We ran HSE on ScAl3N4 (space group Amm2) (at 20 GPa) and found that its theoretical Eg^dir is 4.544 eV.
We ran HISS on La₄O (space group No. 221) (-1.6% isotropic strain within the (110) plane) and found that its density of electronic states g(E) within roughly 0.2 eV on either side of the Fermi level is 0.966 states/eV per atom, its E(ε) − E(0) is 3.743 meV atom⁻¹ and its mean in-plane stress σ∥ (positive = tensile) is -1.411 GPa.
We ran optB86b-vdW on Ga₂Sb (space group No. 194) (+2.4% strain along the [0001] axis, no transverse cell relaxation) and found that its density of electronic states g(E) within roughly 0.2 eV on either side of the Fermi level is 0.419 states/eV per atom.
When Ga₂PSb (space group No. 160) (+2.4% isotropic strain within the (0001) plane) is calculated with r²SCAN+rVV10, the E(ε) − E(0) is 12.44 meV atom⁻¹ and the mean in-plane stress σ∥ (positive = tensile) is 3.302 GPa.
When CsRbSr₂As₂ (space group No. 99) is calculated with GGA-PBEsol (remark: doubtful), the average high-frequency dielectric constant is 6.287 and the n_avg (long-wavelength limit, mean over directions) is 2.507.
When Be2Ge2P3Sb (space group C2) is calculated with HISS+SOC, the electron effective mass is 0.33 m₀.
We ran r²SCAN on Ca₂PF (space group No. 59) and found that its average high-frequency dielectric constant is 5.448 and its n_avg (long-wavelength limit, mean over directions) is 2.334.
When Ba₂Co₃IrAs₄ (space group No. 21) is calculated with PBEsol+SOC, the net spin moment is 0.15 μ_B/atom.
We ran DFT-LDA on Na₂PbI₄ (space group No. 65) (-1.2% isotropic strain within the (001) plane) and found that its volume is 34.5 Å^3/atom.
We ran PET-MAD-S 1.6 (machine-learned potential) on CsBrF₂ (space group No. 166) and found that its K0 is 19 GPa.
When TaTi₂Mo₅ (space group No. 139) is calculated with PET-OMAD-S (machine-learned potential), the enthalpy of formation is -0.10 eV atom⁻¹.
When AuCuAl₂Te₄ (space group No. 121) is calculated with GGA-PBEsol, the K0 is 57 GPa.
We ran GGA-PBEsol on ilmenite-type zinc tin trioxide and found that its static dielectric constant κ is 14.9.
When SrZnSi (space group P63/mmc) is calculated with optB86b-vdW, the enthalpy of formation is -0.48 eV atom⁻¹.
We ran GGA-PBEsol on InAl₄As₄P (space group No. 160) and found that its transverse elastic wave velocity in the polycrystal is 3.074 km s⁻¹ and its Debye temperature (elastic) is 356.8 K.
We ran GGA-PBEsol on CrB-type HfAl and found that its enthalpy of formation is -0.41 eV atom⁻¹. As measured, HfAl (Cmcm) has a formation enthalpy of -79.79 kJ/mol (direct synthesis calorimetry).
We ran AM05 on LiZn2AlO4 (space group I-42m) (remark: doubtful: it includes the strain energy of another functional's geometry) and found that its enthalpy of formation is -2.03 eV atom⁻¹.
We ran SevenNet-0 (machine-learned potential) on In3GaP3As (space group Amm2) (+1% biaxial strain in the (001) plane) (remark: without LO-TO splitting) and found that its top zone-centre optical mode is 317 cm-1.
We ran r²SCAN on rhombohedral lanthanum gallium oxide (space group No. 167) and found that its theoretical Eg^dir is 4.587 eV. As measured, LaGaO3 (orthorhombic perovskite, Pnma) has a band gap of 4.4 eV.
We ran PET-OMAD-S (machine-learned potential) on La₃Zr₂N₄ (space group No. 164) and found that its enthalpy of formation is -1.37 eV atom⁻¹.
When BeCdSn₂P₄ (space group No. 82) is calculated with GGA-PBEsol, the harmonic average of the effective mass of holes over crystal directions is 0.175 m₀, the Hill shear modulus is 38.61 GPa, the Hill-averaged Young's modulus is 98.15 GPa, the elastic stiffness constant C11 is 104.4 GPa and the elastic stiffness constant C12 is 54.10 GPa.
When HfZrS₃Te (space group No. 8) (+1.5% biaxial (100) strain at constant perpendicular cell length) is calculated with HSE06+D3(BJ), the theoretical Eg^dir is 0.673 eV, the E(ε) − E(0) is 4.960 meV atom⁻¹ and the mean in-plane stress σ∥ (positive = tensile) is 2.177 GPa.
We ran DFT-LDA on L12 NbRu₃ and found that its density of electronic states g(E) within roughly 0.2 eV on either side of the Fermi level is 1.046 states/eV per atom and its average vF is 5.082 10⁵ m/s.
We ran N12 on Sr2CaSnTe2Se2 (space group P2/m) and found that its average high-frequency dielectric constant is 7.708 and its n_avg (long-wavelength limit, mean over directions) is 2.776.